We ran r²SCAN, at 300 K with vibrations on Zr4InC2 (space group Cmcm) and found that its r2SCAN volume at 300 K including vibrational effects is 17.56 Å³ per atom. When Y3SnC (space group Pm-3m, #221) is calculated with r²SCAN, at 300 K with vibrations, the r2SCAN volume at 300 K including vibrational effects is 23.56 Å³ per atom. We ran r²SCAN, at 300 K with vibrations on Co9Ge4B2 (space group I-42m) and found that its r2SCAN volume at 300 K including vibrational effects is 10.83 Å³ per atom. We ran r²SCAN, at 300 K with vibrations on Nb3Te4 (space group P63/m, #176) and found that its r2SCAN volume at 300 K including vibrational effects is 26.73 Å³ per atom. Experimentally, it has a volume of 25.69 Å³/atom (diffraction). We ran r²SCAN, at 300 K with vibrations on Y2ReC2 (space group Pnma, #62) and found that its r2SCAN volume at 300 K including vibrational effects is 16.77 Å³ per atom. We ran r²SCAN, at 300 K with vibrations on fcc samarium and found that its r2SCAN volume at 300 K including vibrational effects is 34.05 Å³ per atom. When Sm (P63/mmc) is measured, the volume is 33.79 Å³/atom (diffraction). We ran r²SCAN, at 300 K with vibrations on ErIrGe2 (space group Immm) and found that its r2SCAN volume at 300 K including vibrational effects is 18.77 Å³ per atom. Experimentally, it has a volume of 18.43 Å³/atom (diffraction). When Sm5Ir2Bi (space group I4/mcm, #140) is calculated with r²SCAN, at 300 K with vibrations, the r2SCAN volume at 300 K including vibrational effects is 27.56 Å³ per atom. We ran r²SCAN, at 300 K with vibrations on Zr4TlC2 (space group Cmcm) and found that its r2SCAN volume at 300 K including vibrational effects is 17.63 Å³ per atom. We ran r²SCAN, at 300 K with vibrations on lithium orthogermanate (space group Cmcm, #63) and found that its r2SCAN volume at 300 K including vibrational effects is 9.74 Å³ per atom. In the lab, Li4GeO4 (Cmcm) shows a volume of 9.60 Å³/atom (diffraction). When Gd3Pd4 (space group R-3) is calculated with r²SCAN, at 300 K with vibrations, the r2SCAN volume at 300 K including vibrational effects is 21.30 Å³ per atom. We ran r²SCAN, at 300 K with vibrations on ordered TiGe0.25Si0.75 (space group P21/m, #11) and found that its r2SCAN volume at 300 K including vibrational effects is 15.19 Å³ per atom.